- MoS5SeW2, isolated sheet, +0.5% uniaxial strain along the shortest lattice vector: Stillinger-Weber (force field) strain-induced change in total energy 0.256 meV per atom, uniaxial stress (tension positive) 0.568 N/m
- ordered Sn0.75Ge0.75Si1.5N4 (space group P1), -0.75% isotropic strain within the (010) plane: r2SCAN strain-induced change in total energy 1.795 meV per atom, mean in-plane stress (negative in compression) -2.863 GPa
- GeSiS4 (space group P-4m2): r²SCAN+rVV10 calculated bandgap 1.74 eV
- MoSe2, isolated sheet: PET-OMat-S (machine-learned potential) lowest optical phonon frequency at Γ (imaginary shown as negative) 161.8 cm^-1
- AgZr2 (space group I4/mmm), under 1.5 GPa: LDA D(E) averaged from about 0.2 eV below to about 0.2 eV above E_F 0.657 states/eV per atom, avg. Fermi velocity v_F 4.222 10⁵ m/s
- LaRuSi (space group P4/nmm), -4.5% isotropic strain within the (001) plane: r2SCAN lowest optical phonon frequency at Γ (imaginary shown as negative) 96.48 cm^-1
- ordered Mg0.5Cd0.5Se0.75Te0.25 (space group P3m1), +3.6% isotropic strain within the (0001) plane: SevenNet-0+D3(BJ) (machine-learned potential) (remark: without LO-TO splitting) highest-frequency Γ mode without LO–TO splitting 279 cm^-1
- AlBi2Ga2N (space group I-4m2): PBE V/N 24.6 A^3/atom
- safflorite (As2Co) (space group Pnnm), +2% axial strain along [100] at fixed cross-section: PBEsol D(E) averaged from about 0.2 eV below to about 0.2 eV above E_F 0.367 states/eV per atom
- Rb4SnO4 (space group P-1): PBE unit-cell parameter a 6.908 Å, b 6.915 Å, unit-cell parameter c 10.26 Å, D_calc 4.088 g/cc, mean nearest-neighbour distance 2.374 Å, distance from rubidium to the closest atom in its first coordination shell 2.809 Å [expt.: a = 6.773, b = 6.776, c = 10.122 Å (diffraction, on the paper's own axes)]
- BiO6Sr2Ti (space group P4/mmm): SevenNet-0 (machine-learned potential) V/N 14.5 A^3/atom
- CsF7HfNi (space group Cmcm): PBE+U V/N 15.5 A^3/atom
- GeHf2O6 (space group C222), +2% isotropic strain within the (100) plane: PBE V/N 22.9 A^3/atom
- Bi2Mg2Sr (space group P-3m1), [11-20] axis strained uniaxially by -1.2%: PET-OMAD-S+D3(BJ) (machine-learned potential) strain-induced change in total energy 0.767 meV per atom, uniaxial tensile stress (negative in compression) -0.666 GPa
- GeNNaO (space group Pca2_1), +3% shear deformation between [001] and [010]: PBEsol CBM effective mass 0.33 m_e
- Al5PAs4 (space group I-4), -4.5% biaxial strain in the (001) plane: PBEsol lowest optical phonon frequency at Γ (imaginary shown as negative) 105.9 cm^-1
- C2MoSi (space group R3m): r2SCAN (remark: doubtful: it includes the strain energy of another functional's geometry) E_form 0.23 eV per atom
- O3TiV (space group R-3): PBEsol (remark: not the ground state) largest on-site spin moment 1.277 Bohr magnetons
- ordered WZrS2.5Se1.5 (space group P3m1): r²SCAN+rVV10 D(E) averaged from about 0.4 eV below to about 0.4 eV above E_F 0.205 states/eV per atom
- NbN (space group Fm-3m): PBE bulk modulus B_0 309 GPa [expt.: bulk modulus 319 GPa (on a polycrystal)]
- C2ScTlZn (space group P-4m2), under 20 GPa: PBE V/N 14.1 A^3/atom
- ordered Hf0.5Ti0.5SiO4 (space group Pm), -3% (001) biaxial strain, out-of-plane dimension fixed: PBE mean nearest-neighbour distance 1.831 Å, distance from titanium to the closest atom in its first coordination shell 1.894 Å, first-shell Ti bond distance (max.) 1.981 Å
- Au5CuSn6 (space group P-3m1), +1.6% isotropic strain within the (0001) plane: SevenNet-l3i5 (machine-learned potential) strain-induced change in total energy 2.731 meV per atom, mean in-plane stress (negative in compression) 1.196 GPa
- Ba2SI2 (space group Ibam), +1.5% uniaxial strain along [010]: PBE unit-cell parameter a 8.632 Å, b 13.69 Å, unit-cell parameter c 7.822 Å, D_calc 4.027 g/cc, mean nearest-neighbour distance 3.221 Å, distance from barium to the closest atom in its first coordination shell 2.991 Å